formula & symmetry & case & observed & functional & result \\
\hline
NbMo4ReSi2 & P-4m2 & - & - & DFT-r2SCAN & ρ 10.13 g cm⁻³; formation energy ΔEcp relative to the most competing phases 51 meV/atom; cohesive energy 6.07 eV per atom; total density of states (TDOS) at EF 0.43 per eV per atom \\
tetragonal Zr₃Se & P4/nmm & - & - & DFT-r2SCAN & E_form -0.70 eV per atom \\
monoclinic Na₅TlCo₂Hf₂V₆O₂₄ & C2/c & - & - & DFT-r2SCAN & maximum local moment m_max 2.55 μB; saturation magnetic polarisation Js 0.14 T; magnetic energy difference ΔE = E_other − EFM (lowest-energy other order) 1 meV per magnetic atom \\
triclinic Ba₂Mo₂O₄(OH)F₇ & P1 & - & - & DFT-r2SCAN & bulk elastic modulus 44 GPa \\
tetragonal Cs₂AuH₂ & I4/mmm & - & - & r²SCAN+rVV10 & mean atomic volume 33.5 A^3/atom \\
monoclinic K₃HgInTeS₃(101̄) & P2₁/c & - & - & DFT-r2SCAN & surface energy σ 0.20 J/m^2 \\
VGaAl2 & I4/mmm & (112) surface & - & r²SCAN+rVV10 & work function 4.35 eV \\
orthorhombic ZrAsSe & Immm & - & - & DFT-r2SCAN & mean atomic volume 20.6 A^3/atom \\
cinnabar-type cadmium telluride & - & - & CdTe (F-43m): band gap 1.46 eV (300 K, optical transmission cut-on) & HSE06+D3 & theoretical band gap 1.08 eV \\
hexagonal Ti₃CuC₂ & P6₃/mmc & - & - & DFT-PBEsol & bulk elastic modulus 170 GPa \\
trigonal CoRuAu & P3m1 & - & - & DFT-r2SCAN & mean atomic volume 14.2 A^3/atom \\
monoclinic AcVO₄ & P2₁/c & - & - & DFT-HSE06 & theoretical Eg (direct) 5.38 eV; theoretical Eg (with SOC) 5.28 eV \\
tetragonal V₃Ag(001) & P4/nmm & slab: large & - & DFT-r2SCAN & DFT-r2SCAN adsorption energy of atomic oxygen 0.14 eV \\
tetragonal NaBeN & P4/nmm & - & - & DFT-r2SCAN & magnetization M 0.00 μ_B/atom \\
triclinic Ga₆AlTcSi₈O₂₈ & P1 & - & - & DFT-r2SCAN & theoretical band gap 1.83 eV \\
tetragonal gallium arsenate & P4̄2₁m & - & - & DFT-r2SCAN & electronic contribution to the dielectric constant from r2SCAN 4.30 \\